According to DFT-PBEsol, PrRhNiGeSb (space group P4/nmm) (in the unit cell of PrRhNiSnSb) has a net spin moment of 0.47 μB per atom.

Experiment gives PtCo (CuAuI type, P4/mmm) an ordered moment of 1.6 μB (for Co, atomically ordered). According to BEEF-vdW, L11 PtCo has a mean density of states in a window of roughly ±0.2 eV centred on EF of 1.110 states/eV per atom, an average electron speed at the Fermi level of 3.745 10⁵ m/s, a spin polarization near the Fermi level of -67.52 % and a largest single-site spin moment (m_max) of 1.913 μ_B.

At the vdW-DF3-opt1 level, WTi8 (space group I4/mmm) shows a mean density of states in a window of roughly ±0.2 eV centred on EF of 2.025 states/eV per atom.

At the HSE06+D3 level, AlCl2Br (space group C2/m) shows a calculated bandgap of 5.97 eV.

According to DFT-r2SCAN, Sc3Mn2Ag (space group P4/mmm) (remark: doubtful: it relaxed to a cell whose proportions differ from the given one's by over 8%) has a mean density of states in a window of roughly ±0.2 eV centred on EF of 1.121 states/eV per atom, a spin polarization near the Fermi level of -40.31 %, a Voigt–Reuss–Hill shear modulus of 30.77 GPa, an isotropic Young's modulus in the Voigt–Reuss–Hill (VRH) scheme of 80.19 GPa, a C11 of 91.70 GPa and a C12 of 53.70 GPa.

According to r²SCAN+SOC, HfTaS2Se2 (space group P-3m1) has a mean density of states in a window of roughly ±0.2 eV centred on EF of 0.417 states/eV per atom.

According to PET-OMAD-S (machine-learned potential), InNbP2O8 (space group C2/m) (at 6 GPa) has a cell volume per atom of 12.9 A^3/atom.

At the HSE06+D3(BJ) level, Pd3Ta2S8 (space group P-3m1) shows a ΔEf of -0.75 eV per atom.

When CsZn4P3 (P4/mmm) is measured, the volume is 21.56 Å³/atom (200 K, diffraction). At the DFT-PBEsol level, CsZn4P3 (space group R-3m) shows a cell volume per atom of 20.7 A^3/atom.

At the DFT-r2SCAN level, CrNi2Al3 (space group P4/mmm) (+1% equibiaxial strain in (001)) (remark: not the ground state) shows an ε⊥ (normal to the (001) plane) of -1.609 %.

According to DFT-r2SCAN, scandium dioxide (ScO2) (space group C2/m) (-2.4% equibiaxial strain in (001)) (remark: doubtful) has a hole eff. mass (directional harmonic avg.) of 2.297 m0.

According to HISS+SOC, Ba2LuInAu2Te6 (space group C2/m) has a calculated Eg^dir of 0.365 eV and a hole eff. mass (directional harmonic avg.) of 0.265 m0.

At the DFT-r2SCAN level, Cs2ZnSi (space group Cmcm) shows a cell volume per atom of 38.1 A^3/atom.

According to PET-OMAD-S+D3(BJ) (machine-learned potential), HfS2Br2 (space group C2/m) has a Voigt–Reuss–Hill shear modulus of 16.44 GPa, an isotropic Young's modulus in the Voigt–Reuss–Hill (VRH) scheme of 41.23 GPa and a polycrystalline Poisson's ratio ν (Hill average) of 0.254.

At the DFT-r2SCAN level, La4BiSe2S (space group Fmmm) shows a mean density of states in a window of roughly ±0.4 eV centred on EF of 0.547 states/eV per atom.

According to MACE-MPA-0 (machine-learned potential), Pt4Ni2Pd3 (space group Immm) has a lowest zone-center optical phonon frequency (negative if imaginary) of 79.89 1/cm.